DFT results

MnAuSn (F-43m) by r2SCAN → net magnetization 1.4 Bohr magnetons per atom; vs measured: saturation moment per atom = 1.267 μB (saturation magnetisation)
Ga₄Nb₁₁ (P2/m) by PBEsol → density ρ 8.59 g cm⁻³, energy relative to competing phases 33 meV/atom, density of states at the Fermi level 0.80 per eV per atom
MnMo₈O₃₂Zr₇ (P1) by HSE06 → density ρ 6.37 g cm⁻³
Cs₂F₅Ho (Pnma), (110)-oriented surface by band alignment in G0W0 (on r2SCAN's bands) (remark: about 1.2 eV less on a face of like energy; 4f levels left out) → ionisation energy of the most stable surface (G₀W₀) 10.23 eV, electron affinity χ of the lowest-energy surface from G_0W_0 -0.41 eV
Y3ZrO6 (R-3), (0001) surface by r2SCAN+rVV10 (remark: may be polar) → γ_surf 1.3 J/m²
BaLa2ZnS5 (I4/mcm) by DD-RSH-CAM with spin-orbit coupling → theoretical difference between the lowest direct and fundamental band gaps (E_dir − Eg) in DD-RSH-CAM 0.00 eV
AlCuSeTe (I2₁2₁2₁) by r2SCAN+rVV10 → modulus of rigidity (G) 29 GPa, modulus of elasticity 75 GPa
O₂Sn₃Sr₉ (P-3m1), Cu interstitial by the study of a defect (r2SCAN, against HSE06's band edges) → defect formation enthalpy at mid-gap EF under the growth conditions most favourable to the defect 1.14 eV, formation energy of the interstitial with the Fermi level at midgap, referenced to the pure element 0.99 eV
Ni6SnTeSe (I4mm) by r2SCAN+rVV10 → volume per atom 14 Å³ per atom
rock salt AsIn (Fm-3m), (311)-oriented surface by r2SCAN+rVV10 → E_vac − EF 4.8 eV; vs measured: AsIn (zincblende, F-43m): work function = 4.55 eV
Fe₂O₄Si (Pnma), ion: H, by: interstitial, directions: 1 by a learned potential (on structures that it relaxed and DFT didn't) → MLIP migration barrier of interstitial H along the lowest-energy path 0.243 eV
PdSn₆Sr₂ (Cmce), (203)-oriented surface by r2SCAN → E_vac − EF 3.6 eV
δ′-NTi₂, (100)-oriented surface by the study of adsorption in HSE06+D4 (starting from r2SCAN's structures) → energy of adsorption of oxygen from D4-corrected HSE06 -3.26 eV
tungstenite (S₂W) (P6₃/mmc) by r2SCAN+D4 → sliding energy barrier 2.33 meV/Å^2, sliding energy barrier (higher value if there are two interlayer gaps) 2.33 meV/Å^2
PtC4O2N2H10Cl2 (P-1) by r2SCAN+rVV10 → density ρ 3.02 g cm⁻³, energy relative to competing phases 160 meV/atom, E_coh per atom 4.22 eV per atom
Sr3IrO6 (P21/c) by r2SCAN → net magnetization 0.0 Bohr magnetons per atom
RhSi₂Y₂ (C2/m), (010)-oriented surface by r2SCAN+rVV10 → E_vac − EF 3.9 eV
N₅ScTi₄ (Immm) by r2SCAN → ΔHf -2.0 eV per atom
Co₁₄Pt (P4₂/mnm), (001)-oriented surface by r2SCAN → γ_surf 2.1 J/m²
PtICl (R-3m) by HSE06 → theoretical minimum direct band gap 2.23 eV
Cu₄MgSr (F-43m) by r2SCAN → volume per atom 17 Å³ per atom
MnNi₇ (Fm-3m) by r2SCAN → volume per atom 11 Å³ per atom
Bi₁₄Mo₅O₃₆ (C2) by HSE06 → theoretical minimum direct band gap 3.66 eV, theoretical band gap with SOC 3.48 eV
GaKSb₄ (Pnma), (101)-oriented surface by RPBE (remark: relaxed again to a volume 12% larger than its try's) → adsorption energy of atomic carbon at the GGA-RPBE level 4.24 eV
AlIn₃P₄ (I-42m) by HSE06 → net magnetization 0.0 Bohr magnetons per atom
La4O (P-43m), no spin by r2SCAN → volume per atom 35 Å³ per atom
Nb₆Te₈Tl (P-3) by r2SCAN+rVV10 → modulus of rigidity (G) 46 GPa, modulus of elasticity 114 GPa
IrNb15N16 (Cm), no spin by r2SCAN → density ρ 8.76 g cm⁻³, E_coh per atom 6.77 eV per atom, density of states at the Fermi level 0.159 per eV per atom
Pb2Y2O7 (Fd-3m) by r2SCAN → theoretical bandgap energy 1.5 eV
Zr5Ti7O24 (Pc), interstitial B by r2SCAN, against HSE06's band edges → distance of the deepest charge transition level from the closer band edge 1.09 eV
B₆Cd₄O₁₃ (I-43m) by r2SCAN → ΔHf -2.2 eV per atom
inverse spinel Ga₂MgO₄ (P4₁22) by r2SCAN → modulus of rigidity (G) 101 GPa, modulus of elasticity 259 GPa